{"formula": "gallium niobate", "sg": "F-43m", "case": "-0.75% [110] uniaxial strain", "xc": "N12", "static dielectric constant κ": 4.4}
{"formula": "Al2 O8 Pb1 Si2", "sg": "P-3", "xc": "MACE-MPA-0 (machine-learned potential)", "bulk modulus [GPa]": 86, "experiment": "Al2 O8 Pb1 Si2 (monoclinic feldspar, C2/c): bulk modulus 76.4 GPa (single crystal, 300 K, single-crystal XRD in diamond-anvil cell)"}
{"formula": "Co1 Ga2 Ru1", "sg": "P4/mmm", "xc": "PBEsol", "heat of formation [eV per atom]": -0.33}
{"formula": "magnesium acetylide", "sg": "P42/mnm", "case": "(110) in-plane biaxial strain of +1.6%, no out-of-plane cell relaxation", "xc": "HSE06", "computed minimum direct energy gap [eV]": 4.134}
{"formula": "Co2 Ni3 Ru3", "sg": "Immm", "xc": "HSE06", "computed band gap [eV]": 0.00}
{"formula": "Zn2Si", "sg": "R-3m", "xc": "HSE06", "wavenumber of the lowest-lying optical phonon at the Brillouin zone centre (negative if imaginary) [cm-1]": 19.78}
{"formula": "Br2 Cd1 Cl1 Rb1", "sg": "P21/m", "case": "+1.5% (001) biaxial strain", "xc": "r2SCAN", "computed minimum direct energy gap [eV]": 3.674}
{"formula": "Al3 In1 N2 P2", "sg": "Cm", "xc": "PBEsol", "heat of formation [eV per atom]": -0.48}
{"formula": "Ca1 O2 S2 Sr3", "sg": "P4/mmm", "xc": "MACE-MPA-0 (machine-learned potential)", "Debye temperature ΘD from the average sound velocity [K]": 388.5}
{"formula": "Ag1 Cu1 P1 S4", "sg": "I-4", "xc": "PET-OMAD-S (machine-learned potential)", "remark": "without LO-TO splitting", "highest optical phonon frequency at Γ [cm-1]": 515}
{"formula": "As1 Cu1 S2 Sc2", "sg": "I-4m2", "xc": "r2SCAN+D3(BJ)+SOC", "volume per atom [Å^3/atom]": 22.8}
{"formula": "Al2 Pt1 Si1 Sr1", "sg": "I4mm", "xc": "optB88-vdW", "DOS near EF (about ±0.2 eV) [states/eV per atom]": 0.375}
{"formula": "M'-type yttrium tantalate", "case": "-1% (010) biaxial strain", "xc": "EV93", "computed minimum direct energy gap [eV]": 4.724, "experiment": "unstrained YTaO4 (C2/c): band gap 5.0 eV (transmittance)"}
{"formula": "Ga2BAs2Sb", "sg": "Imm2", "xc": "r2SCAN", "hole effective mass (harmonic mean over directions) [m_e]": 0.141}
{"formula": "Ca1 N1 P1", "sg": "P21/m", "xc": "r2SCAN", "volume per atom [Å^3/atom]": 16.6}
{"formula": "Co2 Nb1 Si2", "sg": "Fmmm", "xc": "PBEsol", "remark": "doubtful: it relaxed to a cell whose proportions differ from the given one's by over 8%", "DOS near EF (about ±0.4 eV) [states/eV per atom]": 0.589, "maximum zone-centre vibrational frequency of the computational cell [cm-1]": 562.2}
{"formula": "Lu2 Ni1 Zn1", "sg": "Fm-3m", "xc": "optB88-vdW", "volume per atom [Å^3/atom]": 18.8}
{"formula": "cadmium nitride", "sg": "C2/m", "xc": "PET-MAD-S 1.6 (machine-learned potential)", "volume per atom [Å^3/atom]": 15.1}
{"formula": "Au1 Ni3 Sn2", "sg": "P6/mmm", "case": "at the lattice parameters of Ni3InSn2", "xc": "WC", "DOS near EF (about ±0.2 eV) [states/eV per atom]": 0.610, "max. atomic spin moment ms [Bohr magnetons]": 0.000}
{"formula": "Ti4AlO2S", "sg": "P-6m2", "xc": "HSE06", "second-order elastic constant C33 [GPa]": 330.3, "second-order elastic constant C44 [GPa]": 142.7, "Poisson's ratio (Hill)": 0.231, "isotropic aggregate VP [km/s]": 8.421, "polycrystalline shear wave velocity [km/s]": 4.980, "Debye temperature ΘD from the average sound velocity [K]": 712.8}
{"formula": "iridium", "case": "-2.25% [111] uniaxial strain", "xc": "r2SCAN", "DOS near EF (about ±0.2 eV) [states/eV per atom]": 0.876, "mean magnitude of the group velocity on the Fermi surface [10⁵ m/s]": 8.160, "intraband plasma frequency ωp (isotropic average) [eV]": 10.88, "unscreened plasma energy in the basal plane [eV]": 10.88, "Drude plasma frequency for light polarized along c [eV]": 10.89, "directionally averaged resistivity–mean free path product [10⁻¹⁶ Ω m²]": 3.717, "experiment": "Ir (Fm-3m): product of resistivity and mean free path 3.8 10⁻¹⁶ Ω m² (film, 295 K, by Fuchs' model, Fuchs-Sondheimer fit of resistivity against thickness)"}
{"formula": "Ge1 Ir1 Ni1 Si1", "sg": "Pmc21", "xc": "HSE06", "heat of formation [eV per atom]": -0.51}
{"formula": "ScMnFeCo3", "sg": "R3m", "xc": "MACE-MPA-0 (machine-learned potential)", "polycrystalline shear wave velocity [km/s]": 2.844, "Debye temperature ΘD from the average sound velocity [K]": 400.0}
{"formula": "cuprite cuprous oxide", "xc": "LDA", "volume per atom [Å^3/atom]": 12.2, "experiment": "volume 12.96 Å³/atom (diffraction)"}
{"formula": "C1 Ga4 O4", "sg": "I-4", "xc": "G0W0+BSE", "index of refraction at 589 nm (excitons included)": 2.025}
{"formula": "ScInW2N6", "sg": "Pm", "case": "-1% biaxial strain in the (100) plane", "xc": "PBEsol", "strain energy Es [meV atom⁻¹]": 1.838, "mean in-plane stress σ∥ (positive = tensile) [GPa]": -2.074}
{"formula": "calcium zirconate", "sg": "R-3c", "xc": "r2SCAN", "volume per atom [Å^3/atom]": 13.2, "experiment": "CaZrO3 (Pm-3m): volume 12.99 Å³/atom (diffraction)"}
{"formula": "ordered Hf0.5Zr0.5V5", "sg": "C2/m", "xc": "r2SCAN+SOC", "volume per atom [Å^3/atom]": 14.8}
{"formula": "15R-zinc sulfide", "case": "+3% (0001) biaxial strain", "xc": "PBEsol", "remark": "without LO-TO splitting", "highest optical phonon frequency at Γ [cm-1]": 328, "experiment": "unstrained ZnS (F-43m): highest zone-centre phonon 277.5 cm⁻¹ (16 K, Raman scattering)"}
{"formula": "Ca2 Li1 O1 Sb1", "sg": "P4/mmm", "xc": "r2SCAN", "mass density [g/cc]": 3.755, "⟨dNN⟩ [Å]": 2.474, "cell parameter a [Å]": 4.775, "c-axis lattice parameter [Å]": 4.362, "mean bond length between the Sb site and its 12 nearest neighbours [Å]": 3.281}
{"formula": "B4 Mo3 Ti1", "sg": "Pmm2", "xc": "PET-OMAD-S (machine-learned potential)", "G_Hill [GPa]": 180.5, "Young's modulus E in the Hill approximation [GPa]": 440.9, "Poisson's ratio (Hill)": 0.221, "isotropic aggregate VP [km/s]": 8.055, "polycrystalline shear wave velocity [km/s]": 4.821, "Debye temperature ΘD from the average sound velocity [K]": 734.1}
{"formula": "Ba1 Cu3 O4", "sg": "Cmmm", "case": "+3% [001] uniaxial strain", "xc": "r2SCAN", "remark": "without LO-TO splitting", "highest optical phonon frequency at Γ [cm-1]": 600}